Formula  Symmetry  System  Method  Remark  Result  measured
HfZr2Nb2N5 (hafnium zirconium niobium nitride)  R3m, no. 160  -  DFT-PBEsol  -  ΔH_f -1.67 eV/atom  -
titanium(IV) oxide  P4_2/nmc, no. 137  -  DFT (LDA)  -  average volume per atom 9.3 Å3/atom  TiO2 (P42/mnm): volume = 10.40 Å³/atom (diffraction)
In2TeSe  R3m, no. 160  -  PET-MAD-S 1.6+D3(BJ) (machine-learned potential)  without LO-TO splitting  top zone-centre optical mode 218 cm-1  -
MoSSe  -  free-standing 2D crystal, +0.5% biaxial strain in its plane  DFT-PBE  -  mean NN distance 2.462 Å; height difference Δz between the highest and lowest atoms 3.223 Å; shortest center-to-vertex distance in the S coordination polyhedron 2.424 Å; first-shell S bond distance (max.) 2.424 Å  -
NaPt2S3 (sodium platinum sulfide)  R-3m, no. 166  -  MACE-MPA-0 (machine-learned potential)  -  average volume per atom 21.0 Å3/atom  -
BiSb3S3Te3  -  free-standing 2D crystal, +6% biaxial strain in its plane  DFT-PBE  -  calculated smallest direct gap 0.866 eV  -
LiCo4PBi2  P4/mmm, no. 123  -  PET-OMat-S (machine-learned potential)  -  average volume per atom 19.7 Å3/atom  -
Pt6AgZn intermetallic  P4/mmm, no. 123  -1% uniaxial strain along [100]  PET-OMAD-S (machine-learned potential)  -  strain-induced change in total energy 0.517 meV/atom; uniaxial stress (+ tensile, − compressive) -1.103 GPa  -
In8Te2Se3S3  P3m1  -  PBE0  -  calculated smallest direct gap 1.496 eV  -
Mn3IrN (manganese iridium nitride)  Pm-3m, no. 221  -  DFT-PBE  doubtful  electronic DOS in a window of about ±0.2 eV centered on the Fermi energy 1.283 states/eV per atom  -
bismuth triselenide  -  free-standing 2D crystal, +2% biaxial strain in its plane  DFT-PBE  -  min. optical phonon freq. at Γ (imag. as negative) 36.17 cm-1  -
Ni2BaPAs  P4mm, no. 99  +0.8% uniaxial strain along [110]  MACE-MPA-0 (machine-learned potential)  -  average volume per atom 19.4 Å3/atom  -
rhombohedral LaGaO3  R-3c  +1.5% biaxial strain in the (0001) plane  MACE-MPA-0 (machine-learned potential)  -  average volume per atom 12.4 Å3/atom  unstrained LaGaO3 (R-3c): volume = 11.91 Å³/atom (diffraction)
GeSiO4  P2_1, no. 4  at 3 GPa  DFT-PBEsol  -  lattice constant a 4.792 Å; b-axis length 4.803 Å; unit-cell parameter c 6.692 Å; mass per unit volume 3.552 g/cm^3; mean NN distance 1.666 Å; shortest center-to-vertex distance in the Si coordination polyhedron 1.620 Å  -
cubic perovskite cesium trifluorostannate  -  -  DFT (LDA)  -  calculated E_g 1.14 eV  -
TiZrPb2O4S2  I4mm, no. 107  -  DFT (LDA)  without LO-TO splitting  top zone-centre optical mode 734 cm-1  -
CaKCO3F  P-6m2, no. 187  -2% biaxial strain in the (0001) plane  DFT-r2SCAN  doubtful  reciprocal of the direction-averaged inverse hole effective mass 1.394 m_0  -
ZrHf3O8 (zirconium hafnium oxide)  Immm, no. 71  -  SevenNet-0 (machine-learned potential)  without LO-TO splitting  top zone-centre optical mode 734 cm-1  -
Mo2S3Se  C2/m, no. 12  +1.6% biaxial strain in the (100) plane  DFT (LDA)  doubtful  conduction-band effective mass 0.65 m_0  -
A15 Nb3Ga  Pm-3n  -  WC  -  electronic DOS in a window of about ±0.2 eV centered on the Fermi energy 1.558 states/eV per atom  -
Ba2CaTi3O9 (barium calcium titanium oxide)  P-3m1, no. 164  -  MACE-MPA-0+D3(BJ) (machine-learned potential)  -  compression modulus 183 GPa  -
indium(II) sulfide  I4/mcm, no. 140  +2.25% uniaxial strain along [110], other dimensions held  DFT-r2SCAN  -  strain-induced change in total energy 1.487 meV/atom; uniaxial stress (+ tensile, − compressive) 0.878 GPa  -
delta3-molybdenum mononitride  -  -1% uniaxial strain along [0001]  DFT-r2SCAN  -  lattice constant a 5.753 Å; unit-cell parameter c 5.585 Å; mass per unit volume 9.123 g/cm^3; mean NN distance 2.138 Å; shortest center-to-vertex distance in the Mo coordination polyhedron 2.127 Å; first-shell Mo bond distance (max.) 2.210 Å  unstrained MoN (hexagonal, N superlattice, P63mc): a = 5.725, c = 5.608 Å; unstrained MoN (phase not stated): density = 9180 kg/m³
cobalt monoaluminide  R-3m, no. 166  -  LAK  -  net spin moment 0.75 μB/atom  -